Computed values

Calculations on orthorhombic Mo<sub>2</sub>TiC<sub>2</sub> (space group Pbcn, #60) with PBEsol yield a formation energy of -0.5 eV atom⁻¹.

Calculations on LiBeAl2 (space group Cmcm) with r2SCAN yield a volume of 15 A^3/atom.

With r2SCAN+rVV10, we obtain for orthorhombic Al<sub>2</sub>BiSbO<sub>6</sub> (space group Pcc2, #27) a volume of 13 A^3/atom.

With HSE06, on r2SCAN's cells, we obtain for tetragonal cesium tetrachloromercurate (Cs<sub>2</sub>HgCl<sub>4</sub>) (space group I4/mmm, #139) a pressure coefficient of the HSE06 band gap of -251.9 meV per GPa.

Calculations on tetragonal SrCs<sub>4</sub>Sb<sub>2</sub> (space group I-42d, #122) with PBE yield a density of 3.36 g/cm^3, a formation energy with respect to competing phases of 58 meV atom⁻¹, a cohesive energy (E<sub>coh</sub>) of 1.91 eV atom⁻¹ and an electronic density of states at the Fermi level N(E<sub>F</sub>) of 0.10 per eV per atom.

Calculations on orthorhombic ZnScSi (space group Pnma, #62) with r2SCAN yield a shear modulus of elasticity of 65 GPa and a modulus of elasticity of 162 GPa.

Calculations on rhombohedral CrFe<sub>3</sub>Li<sub>4</sub>O<sub>8</sub> (space group R-3m, #166) with r2SCAN+U yield a magnetic moment per atom of 0.8 Bohr magnetons per atom.

With PBE, we obtain for monoclinic InBe<sub>2</sub>F<sub>7</sub> (space group C2, #5) a calculated electronic band gap of 5.6 eV.

With PBE, we obtain for Cr3P3N8 (space group R-3m) a density of 4.94 g/cm^3, a formation energy with respect to competing phases of 64 meV atom⁻¹, a cohesive energy (E<sub>coh</sub>) of 4.95 eV atom⁻¹ and an electronic density of states at the Fermi level N(E<sub>F</sub>) of 0.02 per eV per atom.

Calculations on orthorhombic TaLi<sub>3</sub>S<sub>4</sub> (space group Pmn2<sub>1</sub>, #31) with r2SCAN+rVV10 yield a magnetic moment per atom of 0.0 Bohr magnetons per atom.

In experiments on Co2TiO4 (alloy, Fd-3m), the ordered moment is 2.11 μB (for Co, 1.6 K, neutron powder diffraction). Calculations on tetragonal cobalt orthotitanate (Co<sub>2</sub>TiO<sub>4</sub>) (space group P4<sub>1</sub>22, #91) with r2SCAN+U+rVV10 yield a largest atom-resolved magnetic moment of 2.57 Bohr magnetons, a magnetization of 0.00 T and a magnetic energy difference ΔE = E<sub>other</sub> − E<sub>FM</sub> (lowest-energy other order) of -19.3 meV per magnetic atom.

With r2SCAN, we obtain for hexagonal CrRbH<sub>3</sub> (space group P6<sub>3</sub>/mmc, #194) a density of 2.81 g/cm^3, a cohesive energy (E<sub>coh</sub>) of 2.40 eV atom⁻¹ and an electronic density of states at the Fermi level N(E<sub>F</sub>) of 0.083 per eV per atom.